Calculated properties

rock salt LaS in Fm-3m, No. 225 | SCAN | DOS within ~0.2 eV of EF: 0.545 states/eV per atom | mean Fermi speed: 7.353 10⁵ m/s
CuAu in Pm-3m, No. 221 | PET-OMAD-S (machine-learned potential) | mean atomic volume: 14 Å^3/atom [experimental value: CuAu (P4/mmm): volume 14.39 Å³/atom (diffraction)]
HfCuN2 in P3m1, No. 156, -4.5% axial strain in the [0001] direction | DFT-PBE | DOS within ~0.2 eV of EF: 0.864 states/eV per atom | mean Fermi speed: 2.530 10⁵ m/s | strain-induced change in total energy: 21.87 meV per atom | uniaxial normal stress (compression negative): -12.54 GPa
SnSi5C6 in R3, No. 146, -2.25% [1-100] uniaxial strain, lateral dimensions fixed | DFT-PBE | strain-induced change in total energy: 8.314 meV per atom | uniaxial normal stress (compression negative): -10.36 GPa
ordered Ta0.5Nb0.5N in P-6, No. 174 | rev-vdW-DF2 (remark: doubtful) | DOS within ~0.4 eV of EF: 0.133 states/eV per atom
Ni3Co2Si10 in I4/mmm, No. 139, -3% (001) biaxial strain | DFT-r2SCAN | DOS within ~0.4 eV of EF: 0.170 states/eV per atom | strain-induced change in total energy: 18.60 meV per atom | avg. in-plane stress (+ = tension): -7.999 GPa
BSb in F-43m, No. 216 | MACE-MPA-0 (machine-learned potential) | mean atomic volume: 19 Å^3/atom
BiZnS in Pnma, No. 62 | AM05 (remark: doubtful: it includes the strain energy of another functional's geometry) | E_form: -0.2 eV per atom
NbWMo2S8 in Pmm2 | DFT-PBE | DOS within ~0.4 eV of EF: 0.228 states/eV per atom
Sn4C9Si3 in P3m1, No. 156 | PET-MAD-S 1.6 (machine-learned potential) | E_form: 0.9 eV per atom
ZrSiC2 in R3m, on the lattice of TiSiC2 | optB88-vdW | harmonic mean of the directional hole effective masses: 0.605 m₀
Pt3NiGe2Si2 in Pm, -0.8% biaxial strain in the (010) plane | DFT-PBE | computed bandgap energy: 0.0 eV